DFT results

rock salt BaSe
functional: PBE0
computed smallest direct gap: 3.783 eV
observed: smallest direct gap 3.66 eV (NaCl structure, 2 K, at X)

HfO2 (P42/nmc)
functional: GW (G₀W₀@PBE)
computed band gap: 6.2 eV
observed: HfO2 (P21/c): band gap 5.9 eV

LaZn2 (Imma), -0.8% biaxial strain in the (001) plane
functional: r²SCAN
lattice constant a: 4.636 Å
lattice constant b: 7.561 Å
lattice constant c: 7.528 Å
density: 6.787 g/cm³
mean distance to the nearest neighbour: 2.806 Å
shortest distance from La to its first shell of neighbours: 3.128 Å
observed: LaZn2 (Imma): a = 4.689, b = 7.638, c = 7.593 Å (diffraction, on the paper's own axes)

V5B2Si (I4/mcm), -1.2% uniaxial strain along [100]
functional: r²SCAN
computed band gap: 0.0 eV

NbP (P-6m2), on the lattice of MoP
functional: GGA-PBEsol
remark: without LO-TO splitting
highest zone-center phonon: 430 cm⁻¹
observed: unstrained NbP (I41md): highest zone-centre phonon 391 cm⁻¹ (single crystal, Raman at room temperature)

Mg2VF8 (I-42m)
functional: PBE+U
formation energy: -3.4 eV per atom

TiSi (Cmmm), at 5 GPa
functional: GGA-PBEsol
lowest optical phonon at the zone centre (negative if imaginary): 172.4 cm⁻¹

ZnSe2 (P-3m1)
functional: revPBE+D3(BJ)
density of states within about 0.2 eV of the Fermi level: 0.646 states/eV per atom
mean Fermi velocity: 6.906 10⁵ m/s
energy relative to the pyrite structure: 219.8 meV/atom